{"formula": "MgVPO2F8", "sg": "Cm", "xc": "HSE06+D3(BJ)", "remark": "doubtful: the cell is unstable against strain in DFT", "B_0 [GPa]": 19}
{"formula": "Zr8CoNi3", "sg": "No. 89", "xc": "PET-OMat-S (machine-learned potential)", "B_0 [GPa]": 108}
{"formula": "AgAlSiO4", "sg": "No. 82", "xc": "PET-OMAD-S (machine-learned potential)", "B_0 [GPa]": 79}
{"formula": "Li2TiF6", "sg": "No. 162", "xc": "DFT-PBEsol", "B_0 [GPa]": 61}
{"formula": "Rb2SnH6", "sg": "No. 164", "xc": "DFT-PBEsol", "B_0 [GPa]": 19}
{"formula": "ZrGeO4", "sg": "No. 65", "lab value": "ZrGeO4 (I41/a): bulk modulus 238 GPa (high-pressure angle-dispersive powder X-ray diffraction)", "xc": "MACE-MPA-0 (machine-learned potential)", "B_0 [GPa]": 196}
{"formula": "NiPtAl2", "sg": "No. 225", "xc": "HSE12s", "B_0 [GPa]": 188}
{"formula": "V2Pt3Pd", "sg": "No. 25", "xc": "SevenNet-0 (machine-learned potential)", "B_0 [GPa]": 219}
{"formula": "Ba2AlTaO6", "sg": "No. 225", "xc": "SevenNet-0+D3(BJ) (machine-learned potential)", "B_0 [GPa]": 160}
{"formula": "CsIrS2", "sg": "R3m", "xc": "PET-OMat-S (machine-learned potential)", "B_0 [GPa]": 68}
{"formula": "Sr2Mg2Pd2SnGe3", "sg": "C2", "xc": "DFT-PBEsol", "B_0 [GPa]": 68}
{"formula": "BeZn4S2Se3", "sg": "No. 160", "xc": "MACE-MPA-0 (machine-learned potential)", "B_0 [GPa]": 64}
{"formula": "PbTe3", "sg": "No. 123", "xc": "PET-OMAD-S (machine-learned potential)", "B_0 [GPa]": 47}
{"formula": "Cu2Ge3O8", "sg": "No. 12", "xc": "PET-OMat-S (machine-learned potential)", "remark": "not the ground state", "B_0 [GPa]": 132}
{"formula": "In2Al3AsSb4", "sg": "No. 160", "xc": "PET-OMAD-S (machine-learned potential)", "B_0 [GPa]": 48}
{"formula": "Zr3IrRh2Zn3", "sg": "P-62m", "xc": "DFT-PBEsol", "B_0 [GPa]": 156}
{"formula": "SnSi5", "sg": "No. 119", "xc": "PET-OMAD-S (machine-learned potential)", "B_0 [GPa]": 76}
{"formula": "Sc4GaPS2", "sg": "No. 10", "xc": "DFT-PBEsol", "B_0 [GPa]": 95}
{"formula": "AuInTe2", "sg": "No. 1", "xc": "SevenNet-0+D3(BJ) (machine-learned potential)", "B_0 [GPa]": 33}
{"formula": "ScTi2InC", "sg": "No. 123", "xc": "SOGGA", "B_0 [GPa]": 140}
{"formula": "NbBrCl", "sg": "No. 156", "xc": "HSE06+D3(BJ)", "B_0 [GPa]": 54}
{"formula": "Cu2CaSiS3Se", "sg": "Cm", "xc": "DFT-PBEsol", "B_0 [GPa]": 67}
{"formula": "BaSrHf3Se8", "sg": "No. 8", "xc": "DFT-PBEsol", "B_0 [GPa]": 44}
{"formula": "Sc3Li2Zn", "sg": "No. 123", "xc": "MACE-MPA-0 (machine-learned potential)", "B_0 [GPa]": 40}